rock-salt TiC; GGA-PBEsol; electronic density of states near the Fermi level (within about 0.2 eV): 0.150 states/eV per atom; Fermi velocity averaged over the Fermi surface: 5.642 10⁵ m/s; shear modulus (VRH average): 190.1 GPa; E_Hill: 462.1 GPa; elastic tensor component C11: 564.6 GPa; elastic tensor component C12: 123.7 GPa [experiment: shear modulus 182 GPa (cubic, polycrystal, 293 K, isotropic average from single-crystal data), Young's modulus 430 GPa (298 K), C11 500 GPa (cubic, single crystal, 298 K), C12 113 GPa]
TaSiC2 (R3m), -0.8% [1-100] uniaxial strain; rVV10; electronic density of states near the Fermi level (within about 0.2 eV): 0.389 states/eV per atom; Fermi velocity averaged over the Fermi surface: 3.635 10⁵ m/s
GeSi2N4 (Cc); GLLB-SC; calculated E_g: 5.31 eV
Mg2ZnO3 (P-3m1), -0.5% biaxial strain in the (11-20) plane; WC; calculated lowest direct band-gap energy E_dir: 3.208 eV
laffittite (AgHgAsS3), -1.6% equibiaxial strain in (010); r2SCAN meta-GGA; calculated lowest direct band-gap energy E_dir: 1.429 eV [experiment: unstrained AgHgAsS3 (Cc): optical gap 1.9 eV (at an unstated temperature)]
Cd2SSe (P3m1); PET-OMAD-S+D3(BJ) (machine-learned potential); average volume per atom: 25.6 A^3/atom
Mn-Co-Ni compound MnCoNi6 (P4/mmm), +1.6% equibiaxial strain in (001); GGA-PBEsol (remark: doubtful); D(E_F): 1.094 states/eV per atom
Rh2Cu3Al3 (P-6m2); GGA-PBE; average volume per atom: 14.6 A^3/atom
rhombohedral NdAlO3; r2SCAN meta-GGA (remark: doubtful: the cell isn't fully relaxed); average volume per atom: 10.5 A^3/atom [experiment: volume 10.69 Å³/atom (diffraction)]
TiSiO4 (P2), -3% uniaxial strain along [001]; GGA-PBEsol; unit cell dimension a: 5.796 Å; unit-cell parameter b: 5.370 Å; unit-cell edge length c: 8.955 Å; ρ_calc: 2.502 g/cm³; average nearest-neighbor distance: 1.674 Å; shortest O nearest-neighbour distance: 1.625 Å
Th-Tl compound Th3Tl5 (Cmcm); r2SCAN meta-GGA; average volume per atom: 28.5 A^3/atom
SrPd2As2 (strontium palladium arsenide) (I4/mmm); r2SCAN meta-GGA; average volume per atom: 19.9 A^3/atom
TiVGe2Si2 (F222), -1.6% uniaxial strain along [100]; GGA-PBE; distance from silicon to the furthest atom in its first coordination sphere: 2.824 Å; ⟨ε_⊥⟩: 0.268 %
NaHgP (P4/nmm); GGA-PBE; elastic tensor component C44: 11.07 GPa; Voigt-Reuss-Hill Poisson ratio ν_VRH: 0.340; longitudinal sound velocity v_l (polycrystalline): 3.104 km/s; polycrystalline shear wave velocity: 1.529 km/s; Debye temperature from elastic constants: 181.0 K
rock-salt CsBr (Fm-3m); HSE06 hybrid DFT; calculated lowest direct band-gap energy E_dir: 5.370 eV [experiment: CsBr (Pm-3m): band gap 7.3 eV]
Ag-Al compound AgAl3 (Pm-3m), keeping the CuAl3 lattice; PET-MAD-S 1.6 (machine-learned potential); shear modulus (VRH average): 57.79 GPa; E_Hill: 154.4 GPa; elastic tensor component C11: 238.7 GPa; elastic tensor component C12: 115.5 GPa; elastic tensor component C44: 55.39 GPa; Voigt-Reuss-Hill Poisson ratio ν_VRH: 0.336